Simulation summary

r2SCAN run on trigonal Ga5AlN3As3 (#156) finished: cell volume per atom = 16.5 A^3/atom
MACE-MPA-0 (machine-learned potential) run on rhombohedral Bi2S3 (#167) finished: cell volume per atom = 28.4 A^3/atom [measured: Bi2S3 (Pnma): volume = 25.36 Å³/atom (diffraction)]
PBEsol run on monoclinic Ba2LaBiO6 (#12) finished: cell volume per atom = 16.7 A^3/atom
SevenNet-l3i5 (machine-learned potential) run on orthorhombic SnGaH5 (#71) finished: cell volume per atom = 11.6 A^3/atom
r²SCAN+rVV10 run on H4NiO2F2 (C2/m) finished: cell volume per atom = 7.7 A^3/atom
MACE-MPA-0+D3(BJ) (machine-learned potential) run on tetragonal La2Sn2O5Se2 (#139) finished: cell volume per atom = 18.7 A^3/atom
r2SCAN run on orthorhombic Zr3Sn (#63) finished: cell volume per atom = 22.3 A^3/atom [measured: Zr3Sn (Pm-3n): volume = 22.31 Å³/atom (diffraction)]
PET-OMAD-S (machine-learned potential) run on wurtzite-stannite Cu2CdGeS4 (Pmn21), -1.6% uniaxial strain along [001] finished: cell volume per atom = 19.2 A^3/atom [measured: unstrained Cu2CdGeS4 (Pmn21): volume = 19.85 Å³/atom (diffraction)]
MACE-MPA-0 (machine-learned potential) run on Pt2Si (I4/mmm) (remark: doubtful) finished: cell volume per atom = 15.6 A^3/atom [measured: volume = 15.49 Å³/atom (diffraction)]
PET-MAD-S 1.6 (machine-learned potential) run on IrPd2Ge4 (P-1) finished: cell volume per atom = 17.0 A^3/atom
PBEsol run on In6GaBi (P4/mmm) finished: cell volume per atom = 25.5 A^3/atom
PET-OMat-S+D3(BJ) (machine-learned potential) run on Al6Se5S (P3m1), at 1 GPa finished: cell volume per atom = 23.2 A^3/atom
rev-vdW-DF2 run on orthorhombic ZrTe5 (#63), -0.75% uniaxial strain along [001] finished: cell volume per atom = 33.5 A^3/atom
MACE-MPA-0 (machine-learned potential) run on Ag2ZnSnS4 (Aem2) finished: cell volume per atom = 23.7 A^3/atom
r2SCAN run on trigonal Pt2Ni3Ge4 (#156) finished: cell volume per atom = 14.7 A^3/atom
r2SCAN run on rhombohedral InGa3Al2N6 (#146), -3% biaxial strain in the (11-20) plane finished: cell volume per atom = 11.2 A^3/atom
PBEsol run on trigonal Ni2Cu3 (#164) finished: cell volume per atom = 12.3 A^3/atom
r²SCAN+D3(BJ) run on triclinic C5H4N2O3S2 (#2), at 1 GPa finished: cell volume per atom = 10.3 A^3/atom [measured: C5H4N2O3S2 (P-1) at ambient pressure: volume = 11.38 Å³/atom (293 K, diffraction)]
PET-MAD-S 1.6 (machine-learned potential) run on cubic PtPdSb4 (#227) finished: cell volume per atom = 24.2 A^3/atom
PBEsol run on monoclinic HfZrB (#11), P21/m order with 64% unlike pairs finished: cell volume per atom = 16.1 A^3/atom
PBEsol run on trigonal HfV2SiC4 (#156), at 8 GPa finished: cell volume per atom = 11.4 A^3/atom
SG4 run on orthorhombic TiSi (#65), +1% uniaxial strain along [001] finished: cell volume per atom = 14.1 A^3/atom
r2SCAN run on triclinic ordered PbS0.5Te0.5 (#2) finished: cell volume per atom = 30.5 A^3/atom
PBEsol run on trigonal CrMo3C2N2 (#156) finished: cell volume per atom = 9.5 A^3/atom